Simulation summary

1. COTiZn (space group #160): hybrid DFT (HSE06) computed minimum direct band gap 1.913 eV
2. Ge3N8Sn3 (space group #166), +2% isotropic strain within the (11-20) plane: PBE+D3(BJ) computed minimum direct band gap 0.308 eV
3. BGaN2 (space group #156), +1.6% isotropic strain within the (0001) plane: DFT (LDA) computed minimum direct band gap 3.241 eV
4. Sr2ZrPbO6 (space group Fm-3m): DFT-PBEsol computed minimum direct band gap 2.862 eV
5. SmSI-type hafnium nitride chloride: optB88-vdW computed minimum direct band gap 2.501 eV [expt.: smallest direct gap = 4.0 eV (powder, optical spectroscopy)]
6. hexagonal lanthanum bromide, -2.4% isotropic strain within the (0001) plane: hybrid DFT (HSE06) computed minimum direct band gap 4.697 eV [expt.: unstrained LaBr3 (P63/m): optical gap = 5.4 eV (10 K, synchrotron luminescence excitation spectra)]
7. PdS4Zr (space group #10), -1.2% isotropic strain within the (100) plane: B3LYP computed minimum direct band gap 1.708 eV
8. BaO6SnSrTi (space group #47): PBE0 computed minimum direct band gap 5.157 eV
9. bismuth sulfide (Bi2S3) (space group #166): GW (G0W0 from PBEsol) computed minimum direct band gap 0.893 eV [expt.: Bi2S3 (Pnma): smallest direct gap = 1.7 eV (electrodeposited film)]
10. Al4SSe2Te, 2D sheet: DFT-PBE computed minimum direct band gap 1.574 eV
11. strontium magnesium molybdate (Sr2MgMoO6) (space group #87), -1.2% uniaxial deformation along [100]: optB86b-vdW computed minimum direct band gap 2.325 eV [expt.: unstrained Sr2MgMoO6 (I4/m): band gap = 2.7 eV (powder, diffuse reflectance)]
12. Be3Cd3S5Se (space group #156), +1% uniaxial deformation along [0001]: PBEsol+D3 computed minimum direct band gap 1.425 eV